Relaxed structures from a DFT study of Ge on Zr's site in ZrO2 (P21/c); neutral

They can include metastable forms, forms that only their symmetry keeps from distorting, and reference structures, such as a clean host or a free molecule. Many lattices were held, and may come from another functional.

A supercell with the defect (1 Ge, 48 O and 23 Zr atoms), relaxed in r2SCAN:
72
Lattice="6.0116 -5.229 -5.2649 6.0116 5.229 -5.2649 9.4467 0 5.2437" pbc="T T T"
Ge 13.052 0.155 -8.83
O 11.509 1.208 -8.19
O 11.885 -1.344 -7.739
O 13.684 0.817 -7.129
O 8.577 0.924 -7.103
Zr 10.268 -0.265 -6.784
Zr 15.445 -0.231 -6.775
Zr 7.311 -2.87 -6.389
Zr 7.384 2.4 -6.386
O 14.232 -1.734 -6.06
O 9.029 -1.743 -6.014
O 9.064 3.522 -6.048
O 10.931 1.275 -5.461
O 16.07 1.27 -5.39
O 16.584 -1.268 -5.154
O 6.234 -1.194 -5.153
O 11.362 -1.297 -5.128
O 6.267 4.29 -4.967
O 8.121 1.721 -4.467
O 13.268 1.699 -4.506
O 7.941 -3.646 -4.434
Zr 14.995 -2.395 -4.175
Zr 9.823 2.847 -4.17
Zr 9.75 -2.443 -4.145
Zr 14.964 2.845 -4.148
Zr 4.726 2.903 -4.139
Zr 12.064 0.209 -3.769
Zr 17.224 0.228 -3.752
Zr 6.909 0.241 -3.742
O 8.597 -0.922 -3.427
O 13.779 -0.902 -3.436
O 18.915 -0.932 -3.394
O 8.584 4.335 -3.42
O 10.455 -3.902 -2.761
O 10.504 1.332 -2.799
O 15.667 1.339 -2.771
O 5.351 1.35 -2.749
O 5.808 -1.391 -2.522
O 10.944 -1.356 -2.526
O 16.109 -1.346 -2.529
O 10.949 3.88 -2.529
O 12.782 -4.337 -1.856
O 12.855 0.933 -1.883
O 2.544 0.899 -1.847
O 7.68 0.879 -1.825
Zr 4.248 -0.227 -1.539
Zr 9.404 -0.219 -1.536
Zr 14.549 -0.203 -1.539
Zr 6.51 -2.853 -1.152
Zr 11.63 -2.819 -1.111
Zr 6.493 2.385 -1.088
Zr 11.686 2.403 -1.117
O 8.214 -1.748 -0.821
O 13.282 -1.63 -0.795
O 13.428 3.539 -0.788
O 15.033 -3.71 -0.391
O 10.113 1.283 -0.174
O 4.9 1.264 -0.114
O 15.24 1.371 -0.146
O 5.399 -1.282 0.107
O 10.516 -1.271 0.129
O 12.408 -3.516 0.782
O 7.259 1.716 0.803
O 12.454 1.731 0.768
Zr 14.164 -2.43 1.046
Zr 6.046 0.221 1.509
Zr 11.261 0.222 1.487
O 7.761 -0.89 1.823
O 12.935 -0.919 1.827
O 9.677 1.32 2.419
O 10.101 -1.34 2.791
Zr 8.546 -0.136 3.739

A supercell with the defect (1 Ge, 96 O and 47 Zr atoms), relaxed in r2SCAN:
144
Lattice="-4.2939 10.4579 -5.2507 -4.2939 -10.4579 -5.2507 -6.8705 0 10.5227" pbc="T T T"
Ge -7.565 0.138 -8.795
O -9.095 1.22 -8.158
O -8.693 -1.322 -7.742
O -6.915 -4.322 -7.074
O -6.927 0.815 -7.087
Zr -10.327 -0.225 -6.786
Zr -8.081 2.385 -6.39
Zr -8.093 -2.827 -6.335
O -6.367 3.473 -6.078
O -6.363 -1.738 -6.034
O -4.722 -8.962 -5.601
O -4.536 -3.942 -5.362
O -9.669 1.292 -5.432
O -4.535 1.279 -5.367
O -4.512 6.57 -5.368
O -9.207 -1.26 -5.125
O -7.35 1.735 -4.455
O -7.348 -3.486 -4.416
O -7.332 6.999 -4.415
Zr -5.594 -7.659 -4.185
Zr -10.776 -2.403 -4.14
Zr -5.616 -2.397 -4.128
Zr -5.631 2.846 -4.144
Zr -5.579 8.13 -4.129
Zr -8.522 -5.019 -3.715
Zr -3.398 -5.008 -3.727
Zr -8.529 0.222 -3.729
Zr -3.389 0.23 -3.72
Zr -8.535 5.471 -3.724
Zr -3.392 5.472 -3.72
O -6.808 -6.111 -3.424
O -11.965 -0.897 -3.421
O -6.805 -0.869 -3.426
O -6.814 4.363 -3.441
O -10.107 1.344 -2.758
O -10.114 -3.887 -2.725
O -4.947 -3.89 -2.726
O -4.982 1.36 -2.742
O -4.964 6.604 -2.73
O -4.499 -6.621 -2.509
O -9.629 -1.347 -2.499
O -4.473 -1.344 -2.493
O -9.643 3.888 -2.491
O -4.49 3.906 -2.509
O -2.629 -4.359 -1.792
O -7.782 -4.35 -1.794
O -12.927 0.883 -1.824
O -7.792 0.878 -1.803
O -2.675 0.876 -1.815
O -7.788 6.111 -1.802
Zr -6.051 -5.45 -1.521
Zr -11.209 -0.215 -1.519
Zr -6.055 -0.213 -1.511
Zr -6.06 5.024 -1.514
Zr -8.97 -2.832 -1.086
Zr -3.78 -2.819 -1.074
Zr -8.98 2.398 -1.091
Zr -3.829 2.416 -1.095
Zr -8.976 7.621 -1.087
O -7.252 -6.94 -0.788
O -12.384 -1.729 -0.788
O -7.238 -1.736 -0.797
O -2.009 -1.734 -0.798
O -7.257 3.501 -0.805
O -2.155 3.57 -0.797
O -7.236 8.728 -0.807
O -10.554 -3.951 -0.096
O -5.371 -3.944 -0.106
O -10.561 1.265 -0.105
O -5.403 1.278 -0.108
O -10.548 6.482 -0.101
O -5.381 6.502 -0.106
O -10.065 -6.492 0.123
O -4.903 -6.489 0.118
O -10.062 -1.268 0.136
O -4.901 -1.26 0.128
O -10.111 3.928 0.147
O -4.933 3.965 0.125
O -8.192 -8.74 0.796
O -13.369 -3.469 0.831
O -8.212 -3.499 0.836
O -8.223 1.739 0.825
O -3.067 1.742 0.809
O -8.218 6.959 0.823
O -13.528 1.576 0.863
Zr -6.476 -7.612 1.099
Zr -11.649 -2.384 1.124
Zr -6.481 -2.397 1.117
Zr -11.722 2.779 1.134
Zr -6.493 2.839 1.111
Zr -9.406 -5.013 1.544
Zr -9.402 0.222 1.531
Zr -4.245 0.233 1.529
Zr -9.421 5.433 1.524
O -7.676 -0.876 1.827
O -2.52 -0.884 1.839
O -7.684 4.355 1.826
O -7.691 -6.138 1.855
O -12.876 -0.879 1.861
O -12.856 4.317 1.856
O -10.969 -3.879 2.527
O -5.831 -3.888 2.527
O -10.989 1.328 2.527
O -5.814 1.344 2.515
O -10.981 6.563 2.522
O -5.349 3.886 2.75
O -10.517 -6.586 2.753
O -10.521 -1.347 2.758
O -5.343 -1.34 2.76
O -10.518 3.871 2.753
O -10.502 9.113 2.804
O -3.445 0.914 3.418
O -8.654 6.119 3.45
O -8.657 -4.376 3.474
O -8.657 0.875 3.457
Zr -6.922 -0.221 3.743
Zr -6.91 5.018 3.736
Zr -6.936 -5.48 3.765
Zr -12.073 -5.445 3.752
Zr -12.036 -0.231 3.778
Zr -12.059 5.026 3.752
Zr -4.669 2.396 4.15
Zr -9.878 -8.107 4.157
Zr -9.829 -2.842 4.172
Zr -9.832 2.404 4.162
Zr -9.797 7.632 4.157
O -8.105 3.499 4.442
O -8.149 -7 4.516
O -8.102 -1.746 4.456
O -6.241 1.274 5.121
O -10.927 -6.459 5.385
O -10.905 -1.268 5.4
O -5.781 -1.278 5.394
O -10.934 3.996 5.385
O -10.896 9.501 5.547
O -9.075 -3.496 6.096
O -9.085 1.759 6.084
Zr -7.355 -2.382 6.393
Zr -7.347 2.843 6.359
Zr -5.091 0.219 6.771
O -8.525 -0.855 7.08
O -8.537 4.367 7.074
O -6.656 1.327 7.709
Zr -7.77 -0.142 9.019

A supercell with the defect (1 Ge, 48 O and 23 Zr atoms), relaxed in HSE06:
72
Lattice="6.0068 -5.2037 -5.2576 6.0068 5.2037 -5.2576 9.4308 0 5.2269" pbc="T T T"
Ge 13.047 0.172 -8.83
O 11.509 1.205 -8.186
O 11.848 -1.346 -7.714
O 13.682 0.837 -7.139
O 8.583 0.939 -7.113
Zr 10.258 -0.262 -6.777
Zr 15.424 -0.224 -6.772
Zr 7.309 -2.847 -6.383
Zr 7.387 2.389 -6.379
O 9.013 -1.715 -5.991
O 14.203 -1.701 -6.037
O 9.046 3.525 -6.023
O 10.931 1.274 -5.46
O 16.062 1.271 -5.393
O 16.556 -1.259 -5.151
O 11.342 -1.287 -5.114
O 6.222 -1.179 -5.143
O 6.253 4.277 -4.945
O 8.13 1.696 -4.482
O 13.266 1.678 -4.52
O 7.944 -3.631 -4.449
Zr 14.974 -2.379 -4.177
Zr 9.81 2.837 -4.169
Zr 9.745 -2.423 -4.143
Zr 14.944 2.836 -4.149
Zr 4.721 2.893 -4.13
Zr 12.055 0.213 -3.763
Zr 17.209 0.23 -3.754
Zr 6.908 0.243 -3.736
O 8.579 -0.933 -3.405
O 13.752 -0.912 -3.417
O 18.881 -0.94 -3.383
O 8.563 4.305 -3.404
O 10.45 -3.88 -2.766
O 5.355 1.336 -2.751
O 10.502 1.329 -2.803
O 15.659 1.335 -2.779
O 5.795 -1.381 -2.517
O 10.925 -1.342 -2.52
O 16.082 -1.332 -2.532
O 10.926 3.868 -2.526
O 12.777 -4.292 -1.877
O 2.553 0.916 -1.859
O 12.852 0.953 -1.902
O 7.687 0.901 -1.846
Zr 4.241 -0.223 -1.542
Zr 9.39 -0.213 -1.539
Zr 14.528 -0.195 -1.546
Zr 6.506 -2.833 -1.148
Zr 11.62 -2.8 -1.111
Zr 6.487 2.375 -1.087
Zr 11.675 2.397 -1.117
O 8.191 -1.714 -0.803
O 13.257 -1.6 -0.783
O 13.399 3.546 -0.774
O 15.022 -3.68 -0.409
O 10.108 1.283 -0.183
O 15.231 1.379 -0.158
O 4.902 1.263 -0.119
O 5.383 -1.274 0.108
O 10.494 -1.262 0.129
O 12.448 1.71 0.745
O 12.404 -3.512 0.755
O 7.261 1.692 0.78
Zr 14.144 -2.412 1.03
Zr 6.04 0.223 1.507
Zr 11.249 0.226 1.48
O 7.738 -0.9 1.836
O 12.904 -0.93 1.834
O 9.672 1.318 2.404
O 10.076 -1.328 2.788
Zr 8.529 -0.13 3.726

A supercell with the defect (1 Ge, 48 O and 23 Zr atoms), relaxed in PBEsol:
72
Lattice="5.9911 -5.2155 -5.237 5.9911 5.2155 -5.237 9.3928 0 5.191" pbc="T T T"
Ge 12.993 0.147 -8.776
O 11.447 1.225 -8.118
O 11.861 -1.324 -7.725
O 13.628 0.804 -7.064
O 8.531 0.908 -7.039
Zr 10.229 -0.257 -6.754
Zr 15.398 -0.23 -6.749
Zr 7.277 -2.865 -6.347
Zr 7.342 2.4 -6.341
O 14.19 -1.747 -6.063
O 9.005 -1.751 -6.006
O 9.04 3.498 -6.041
O 10.877 1.274 -5.423
O 15.994 1.271 -5.362
O 16.525 -1.257 -5.151
O 11.325 -1.286 -5.125
O 6.225 -1.194 -5.135
O 6.253 4.247 -4.978
O 13.197 1.73 -4.468
O 7.913 -3.607 -4.396
O 8.074 1.747 -4.424
Zr 14.937 -2.377 -4.172
Zr 9.793 2.845 -4.16
Zr 9.715 -2.426 -4.133
Zr 14.907 2.85 -4.147
Zr 12.007 0.218 -3.759
Zr 6.873 0.25 -3.722
Zr 17.14 0.242 -3.745
O 13.734 -0.868 -3.461
O 8.573 -0.888 -3.439
O 18.843 -0.899 -3.422
O 8.58 4.344 -3.423
O 10.45 1.337 -2.781
O 15.584 1.348 -2.761
O 10.406 -3.883 -2.745
O 5.321 1.365 -2.725
O 5.795 -1.376 -2.522
O 10.905 -1.351 -2.541
O 16.046 -1.339 -2.545
O 10.918 3.872 -2.538
O 12.78 0.904 -1.867
O 12.713 -4.347 -1.838
O 2.523 0.882 -1.819
O 7.632 0.859 -1.801
Zr 14.489 -0.205 -1.554
Zr 4.236 -0.223 -1.536
Zr 9.367 -0.219 -1.544
Zr 6.474 -2.842 -1.148
Zr 11.571 -2.814 -1.12
Zr 6.461 2.383 -1.088
Zr 11.623 2.393 -1.129
O 8.189 -1.76 -0.85
O 13.237 -1.652 -0.838
O 13.375 3.503 -0.834
O 14.964 -3.724 -0.382
O 10.053 1.281 -0.175
O 15.154 1.353 -0.156
O 4.871 1.265 -0.112
O 5.381 -1.27 0.086
O 10.477 -1.259 0.096
O 12.335 -3.477 0.781
O 7.211 1.744 0.808
O 12.378 1.753 0.763
Zr 14.098 -2.41 1.016
Zr 14.101 2.899 1.067
Zr 6.01 0.232 1.49
Zr 11.195 0.233 1.462
O 7.736 -0.855 1.771
O 12.886 -0.881 1.766
O 9.616 1.328 2.402
O 10.06 -1.331 2.734
Zr 8.504 -0.141 3.692
